Simulation summary

compound & symmetry & system & experiment & functional & remark & result \\
\hline
orthorhombic PdS2 & Pbca & - & a = 5.46, b = 5.541, c = 7.531 Å (diffraction, on the paper's own axes) & r2SCAN+D4 & - & lattice parameter a 5.477 Å; cell length b 5.560 Å; unit cell dimension c 7.629 Å \\
hexacarbonylchromium (CrC$_6$O$_6$) & Pnma, #62 & - & a = 11.769, b = 11.092, c = 6.332 Å (diffraction, on the paper's own axes) & DFT-r2SCAN & - & lattice parameter a 11.640 Å; cell length b 11.045 Å; unit cell dimension c 6.290 Å \\
YAl2 & Fd-3m & - & formation enthalpy = -160.4 kJ/mol (Calvet calorimetry) & rVV10 & - & formation enthalpy -0.5 eV/atom \\
gold monoiodide (AuI) & P4$_2$/ncm, #138 & - & volume = 32.48 Å³/atom (diffraction) & HSE06+D3 & - & volume per atom 31 Å3/atom \\
chalcopyrite AgInSe2 & I-42d & - & formation enthalpy = -241.8 kJ/mol & optB88-vdW & - & formation enthalpy -0.4 eV/atom \\
barium zinc fluoride (BaZnF$_4$) & Cmc2$_1$, #36 & - & - & AM05 & - & bulk modulus K 59 GPa \\
smithsonite (zinc carbonate) & R-3c, #167 & - & bulk modulus = 124 GPa & r2SCAN+D3 & - & bulk modulus K 141 GPa \\
PbCu$_2$O$_2$ & C2/c, #15 & on the r2SCAN structure & band gap = 1.7 eV (powder, optical measurement) & DFT-HSE06 & - & computed E$_{gap}$ 1.6 eV \\
NiNb2O6 & Pbcn & - & volume = 11.09 Å³/atom (diffraction) & DFT-PBEsol & - & volume per atom 11 Å3/atom \\
RbCu$_2$VS$_4$ & Ama2, #40 & on the r2SCAN structure & band gap = 1.45 eV (optical measurement) & r2SCAN0 & - & computed E$_{gap}$ 3.0 eV \\
CeWO$_4$Cl & Pc, #7 & - & - & DFT-HSE06 & - & formation enthalpy -2.7 eV/atom \\
dicopper tin trisulfide (Cu$_2$SnS$_3$) & Cc, #9 & - & volume = 20.11 Å³/atom (diffraction) & DFT-PBEsol & - & volume per atom 20 Å3/atom \\
B2 TiRu & Pm-3m, #221 & - & formation enthalpy = -154 kJ/mol (calorimetry) & r2SCAN+D4 & - & formation enthalpy -0.8 eV/atom \\
cubic spinel cadmium chromite & - & - & - & PBE+U & of the electrons alone, at long wavelengths & RI 2.33; n$_{max}$ − n$_{min}$ 0.000 \\
wurtzite cadmium sulphide & P6$_3$mc, #186 & - & zone-centre LO phonon = 307 cm⁻¹ (wurtzite, E1, Raman spectroscopy) & PBE0 & the highest of several in any direction & wavenumber of the LO mode at the zone centre 299 cm^-1 \\
rutile-type cobalt fluoride & - & - & ordered moment = 2.57 μB (rutile, powder, for Co, neutron diffraction) & r2SCAN+D4 & - & Co spin moment 2.59 Bohr magnetons \\
indium(III) hydroxide (In(OH)$_3$) & R-3, #148 & on the r2SCAN structure & In(OH)3 (Im-3): band gap = 5.17 eV & QSGW with the vertex & - & computed E$_{gap}$ 6.6 eV \\
rock-salt silver(I) chloride & Fm-3m, #225 & - & electronic permittivity = 4.01 (NaCl type) & PBE0 & - & electronic contribution to the dielectric constant 4.06 \\
tetragonal pentamolybdenum trisilicide & I4/mcm, #140 & - & formation enthalpy = -285 kJ/mol (298 K) & r2SCAN+D4 & - & formation enthalpy -0.4 eV/atom \\
orthoferrite YFeO$_3$ & - & - & band gap = 2.6 eV (n-type electrode) & B3LYP & - & computed E$_{gap}$ 3.5 eV \\
Ba2CuTeO6 & C2/m & - & - & revPBE+D3 & the highest of several in any direction & wavenumber of the LO mode at the zone centre 646 cm^-1 \\
YNiSb & F-43m & - & a = 6.312 Å (diffraction) & r2SCAN+D4 & - & lattice parameter a 6.311 Å \\
cubic BaZrO3 & Pm-3m & - & - & RPBE & - & bulk modulus K 139 GPa \\
Ba$_3$Dy$_2$P$_4$S$_{16}$ & Pbcn, #60 & - & - & HSEsol & - & formation enthalpy -1.4 eV/atom \\